Computed values

According to DFT-r2SCAN, WRu$_{2}$Zn in Fm$\bar{3}$m has a formation energy from the elements of -0.18 eV/atom.
At the DFT-r2SCAN level, FeIrMnGa in F$\bar{4}$3m shows a DOS within ~0.4 eV of E$_{F}$ of 0.668 states/eV per atom, a spin polarisation near the Fermi level of -48.40 %, a largest local spin magnetic moment μ$_{spin}$ of 3.680 μB and an orbital contribution to the magnetic moment of the most magnetic element of 0.050 μB.
At the DFT-r2SCAN level, TaVMoC$_{2}$(11$\bar{2}$0) in R3m (film 4.5 angstroms in thickness) shows a mean nearest-neighbour (NN) spacing of 2.007 Å, a film thickness t from the outermost nuclear positions of 3.075 Å and a minimum interatomic distance of 1.944 Å.
According to HSE12s, a neutral C monovacancy in MgCoNi$_{2}$C in P4/mmm (cell size N$_{atoms}$ = 30) has a DOS within ~0.4 eV of E$_{F}$ of 0.256 states/eV per atom.
According to DFT-r2SCAN, ordered Ta$_{0.5}$Nb$_{1.5}$C in Pmn2$_{1}$ has an atomic volume of 14.0 Å³ per atom.
At the PET-MAD-S 1.6 (machine-learned potential) level, V5WRu4 in P4/mmm shows an atomic volume of 13.6 Å³ per atom.
At the DFT-r2SCAN level, Hg$_{4}$ZnSe$_{2}$Te$_{3}$(11$\bar{2}$0) in R3m (film 8.9 angstroms in thickness) shows a theoretical electronic band gap of 1.07 eV.
At the DFT-r2SCAN level, a neutral Hf-on-Zn antisite in Hf4ZnInN2 in P-6m2 (32-atom cell) shows a mean outward relaxation of the nearest neighbours around the defect of 0.041 Å and a greatest distance moved by any host atom of 0.225 Å.
At the r2SCAN+SOC level, Cu$_{2}$InAlS$_{2}$Se$_{2}$(100) in C2 (film 13.8 angstroms in thickness) (remark: doubtful: it includes the strain energy of another functional's geometry) shows a surface energy of 0.95 J/m2.
According to r2SCAN+D3(BJ)-ATM, a Ge dopant on a vanadium site in Ca$_{3}$V$_{2}$O$_{8}$ in C2/m (substitution level 1/8) has a theoretical width of the largest electronic gap close to E$_{F}$ of 3.172 eV and a theoretical ε(lowest unoccupied) − ε(highest occupied) of 0.759 eV. As measured, undoped Ca3V2O8 (R3c) has a band gap of 3.55 eV (powder, UV-vis diffuse reflectance).
At the GAM level, WMo$_{2}$Ru$_{3}$(11$\bar{2}$0) in P$\bar{6}$m2 (film 4.1 angstroms in thickness) shows an electron work function of 3.96 eV.
According to SevenNet-l3i5+D3(BJ) (machine-learned potential), BaSr$_{2}$Si$_{3}$O$_{9}$ in R3m has an atomic volume of 11.1 Å³ per atom.
According to DFT-HSE06, a (10$\bar{1}$0) slab of LaNi$_{2}$Ga (approximately 11 Å thick, indexed in the unit cell of the ordered structure) has an electron work function of 3.38 eV.
According to DFT-HSE06, Sr$_{5}$N$_{2}$S$_{2}$(100) in C2/m (film 11.3 angstroms in thickness) has a theoretical minimum direct band gap of 1.776 eV.
At the SevenNet-0 (machine-learned potential) level, a Te dopant on a Se site (site 2 of 3) in a sheet of PtSSe (substitution level 1/9) shows a substitutional energy of -0.11 eV.
At the r2SCAN+D3(BJ) level, an In dopant on a Ga site in a sheet of GaBNP (substitution level 1/8) shows a theoretical width of the largest electronic gap close to E$_{F}$ of 1.628 eV and a theoretical ε(lowest unoccupied) − ε(highest occupied) of 1.628 eV.